HSE06 run on Zn3MgS2Te2 (space group R3m) finished: mean electron mass = 0.19 m_e
DD-RSH-CAM run on zinc-blende magnesium selenide (space group F-43m), +2.4% biaxial strain in the (111) plane, other dimensions held finished: calculated band gap = 3.96 eV; vs experimental value: unstrained MgSe (zincblende, F-43m): band gap = 4.0 eV
r2SCAN run on ZnGaNO (space group Pca21) finished: energy of formation = -1.14 eV/atom
HSE06 run on InTlNa2Br4 (space group P2/m), +3% uniaxial strain along [100], other dimensions held finished: mean distance to the nearest neighbour = 3.133 Å, shortest distance from Br to its first shell of neighbours = 3.056 Å, longest distance from Br to its first shell of neighbours = 3.383 Å
AM05 run on hexagonal yttrium disilicide, +3.6% uniaxial strain along [1-100] finished: density of states within about 0.2 eV of the Fermi level = 0.485 states/eV per atom, mean Fermi velocity = 7.168 10⁵ m/s
r²SCAN+D3(BJ) run on SO3 (sulfur trioxide) (space group P21/c) finished: calculated smallest direct gap = 6.271 eV
HSE06 run on NbTiY2Ge2 (space group P-4m2) finished: net moment = 0.07 μB/atom
N12-SX run on GaS (space group R-3m) finished: calculated band gap = 2.64 eV; vs experimental value: GaS (3-layer polytype, R-3m): band gap = 2.55 eV (film, room-temperature photoluminescence)
HSE06 run on In2Ir (space group C2/m), +4.5% biaxial strain in the (001) plane finished: density of states within about 0.2 eV of the Fermi level = 0.381 states/eV per atom, energy relative to the unstrained cell = 30.49 meV/atom, mean in-plane stress, positive in tension = 4.260 GPa
rSCAN run on AgIrHfSc (space group F-43m) finished: calculated band gap = 0.00 eV
LDA run on BiIn4Sb3 (space group P-43m) finished: volume = 34.5 Å³/atom
HSE06 run on MgSc3O (space group Pmmm) finished: elastic Debye temperature = 497.4 K
HSE06 run on In3SbP2As2 (space group Amm2) finished: lowest optical phonon at the zone centre (negative if imaginary) = 30.69 cm⁻¹
PBEsol run on B3PAsSb (space group P3m1) finished: bulk modulus = 133 GPa
r2SCAN run on Bi2PdCaO6 (space group R3) finished: volume = 14.1 Å³/atom
SG4 run on Zn4Cd2S3Te3 (space group P3m1) finished: elastic constant C44 = 14.39 GPa, Poisson's ratio (Hill average) = 0.351, longitudinal speed of sound in a polycrystal = 3.863 km/s, transverse speed of sound in a polycrystal = 1.852 km/s, elastic Debye temperature = 211.3 K